Simulation summary

VHfSSe3 in P3m1 / LDA / magnetic moment 0.15 μB per atom
Cr3FeO6 in R3, -2% biaxial strain in the (0001) plane / PBE / magnetic moment 0.20 μB per atom
spinel cobalt(II) chromite / revTPSS / magnetic moment 0.43 μB per atom; vs experiment: net moment 0.0114 μB/atom (the net moment of a conical spiral, on a single crystal)
Ba2Co6P5 in I4/mmm, #139 / PBE / magnetic moment 0.02 μB per atom
LuCo9Ge2 in I4_1/amd, #141 / PBE / magnetic moment 0.84 μB per atom
copper dioxide (CuO2) in Fd-3m, #227 / r2SCAN / magnetic moment 0.33 μB per atom
lithium manganese dioxide (LiMnO2) in C2/m, #12, at 10 gigapascals / PBE / magnetic moment 1.00 μB per atom
MgNiO2 in P-3m1 / PBE (remark: doubtful) / magnetic moment 0.33 μB per atom
Ba2SrMn6O15 in C2/m, #12 / r2SCAN / magnetic moment 0.76 μB per atom
K3PdNiO4 in Cmcm, #63 / r2SCAN / magnetic moment 0.00 μB per atom
Ba2La2Mn4O11 in Cmmm, #65 / PBE+U / magnetic moment 0.84 μB per atom
Zr2VRu3Si3 in Amm2, +2.4% biaxial strain in the (001) plane / PBEsol / magnetic moment 0.12 μB per atom